Calculated properties

Formula; Space group; Case; expt.; Functional; Remark; Atomic volume [Å^3/atom]
TiS3; P21/m; -; volume = 18.12 Å³/atom (293 K, diffraction); r2SCAN+rVV10; -; 19
monoclinic CGe3Si3Sn; No. 8; +0.75% uniaxial strain along [010]; -; GGA-PBE; -; 20
Zr3SiO8; P-43m; -; -; rigid-ion Morse (force field); -; 11
Pd5TlAs; P4/mmm; +1% uniaxial strain along [100]; -; r2SCAN meta-GGA; -; 17
orthorhombic ordered SrZr0.5Ti0.5O3; No. 38; started as Amm2; -; MACE-MPA-0 (machine-learned potential); -; 14
monoclinic ordered Hf0.25Zr0.25Ti0.5O2; No. 12; -; -; r2SCAN meta-GGA; -; 10
monoclinic copper indium manganese oxide (CuInMn2O6); No. 15; -; -; PBE+U; -; 12
orthorhombic ordered Ga0.5Al0.5P0.5Sb0.5; No. 25; -; -; MACE-MPA-0 (machine-learned potential); -; 25
GaSb3As4; R3m; -; -; MACE-MPA-0 (machine-learned potential); -; 32
orthorhombic ordered Sn0.5Si0.5O2; No. 65; -; -; SCAN; -; 10
orthorhombic ordered Hf0.5Ti0.5Si2; No. 38; +1% uniaxial strain along [100]; -; MACE-MPA-0 (machine-learned potential); -; 15
tetragonal AsCu2F; No. 115; -; -; revPBE; -; 16
TiNiCu2Al8; P422; +1.2% biaxial strain in the (110) plane; -; SevenNet-l3i5 (machine-learned potential); -; 16
orthorhombic ordered In0.5Ga0.5P0.5Sb0.5; No. 25; -; -; MACE-MPA-0 (machine-learned potential); -; 28
orthorhombic cadmium manganese vanadium oxide (Cd2MnVO6); No. 63; -; -; PBE+U; -; 16
rhombohedral ordered LiTa0.5Nb0.5O3; No. 146; +3.6% uniaxial strain along [0001]; -; GGA-PBEsol; -; 11
PbSnSeTe; P4/mmm; -1% uniaxial strain along [110]; -; PET-MAD-S 1.6 (machine-learned potential); -; 31
SrAl4; I4/mmm; +3% uniaxial strain along [001]; -; revPBE+D3(BJ); -; 21
orthorhombic ordered In0.5Al0.5As0.5Sb0.5; No. 25; -; -; GGA-PBEsol; -; 28
Ca3NCl3; Pm-3m; at 0.5 GPa; -; GGA-PBEsol; -; 21
rhombohedral lanthanum bismuth aluminum oxide (LaBiAl2O6); No. 155; -; -; PET-OMAD-S (machine-learned potential); -; 11
Hf3Zr5N8; P-6m2; -0.75% uniaxial strain along [0001]; -; DFT-LDA; -; 11
monoclinic tin rhenium selenide (SnReSe4); No. 10; -; -; rev-vdW-DF2; doubtful: the run may have ended in a false, metastable or unconverged electronic or spin state; 23
orthorhombic FeLiNO4; No. 62; -; -; GGA-PBEsol; not the ground state; 9
monoclinic titanium molybdenum germanide (TiMo3Ge8); No. 6; -2% uniaxial strain along [100]; -; PET-OMAD-S (machine-learned potential); -; 15
1T-HfSe2; -; -; -; PBE+D3(BJ); -; 24
tetragonal Hf-Sc-Fe compound HfSc2Fe; No. 123; -; -; PET-OMat-S (machine-learned potential); -; 19
tetragonal Fe-Pt-Ni compound Fe5Pt2Ni3; No. 123; -0.5% biaxial strain in the (001) plane; -; GGA-PBEsol; -; 12
trigonal ordered MoSe1.5Te0.5; No. 164; -; -; PBE+D3(BJ); -; 21
rhombohedral yttrium strontium titanium oxide (Y2SrTiO6); No. 155; -; -; MACE-MPA-0 (machine-learned potential); -; 15
Co10Pd5Ni; Pm; -; -; SevenNet-0 (machine-learned potential); -; 12
orthorhombic Ta-V-W compound TaVW2; No. 47; -; -; r2SCAN meta-GGA; -; 16